Calculated properties

HISS run on YNb2B6 (P6/mmm) finished: calculated energy band gap = 0.00 eV
HSE06 run on CaSn2Te3 (P-3m1), (10-10) surface, 11.6 Å thick layer finished: calculated energy band gap = 1.01 eV
PBEsol run on SrGaSb (Pnma), (110) surface, 8.3 Å film finished: calculated energy band gap = 0.00 eV
GW (G0W0@r2SCAN) run on Fe2O7P2 (C2/m), (010) surface, 4.0 Å thick layer finished: calculated energy band gap = 3.92 eV
HSE06 run on AsHf6Sb2, (10-10) film, slab thickness of about 13 Å, surface indexed in the ordered cell finished: calculated energy band gap = 0.00 eV
HSE06 run on Li2SiGe3As6 (P1) (remark: doubtful) finished: calculated energy band gap = 0.46 eV
evGW0@r2SCAN run on AlGaIn2O6 (R-3) finished: calculated energy band gap = 3.94 eV
HISS run on CdHgSSe (Pmn2_1), (100) surface, 4.2 Å thick layer finished: calculated energy band gap = 3.00 eV
HSE06 run on HfNiP (Pnma) finished: calculated energy band gap = 0.00 eV
HISS run on AgInSr3, (001) film, ~11 Å thick ({110} of the parent tetragonal lattice) finished: calculated energy band gap = 0.00 eV
HSEsol run on Ca3GeNi7Si (R3m) finished: calculated energy band gap = 0.00 eV
HISS+SOC run on NiRb2Sb2 (Cmcm) finished: calculated energy band gap = 1.37 eV
HISS run on BaCaN2Zn (I4mm) finished: calculated energy band gap = 2.04 eV
PBE0 run on YVO4 (I41/amd) finished: calculated energy band gap = 5.17 eV; vs measured: band gap = 3.8 eV (zircon, single crystal, optical absorption and reflectance)
HSE06 run on Au2Ga2ScY, (11-20) film, around 9 angstroms thick, outermost gold swapped out for copper finished: calculated energy band gap = 0.00 eV
optB88-vdW run on O8Pt2SSe (Amm2) (remark: doubtful: the result may owe much to the strain of another method's geometry) finished: calculated energy band gap = 0.00 eV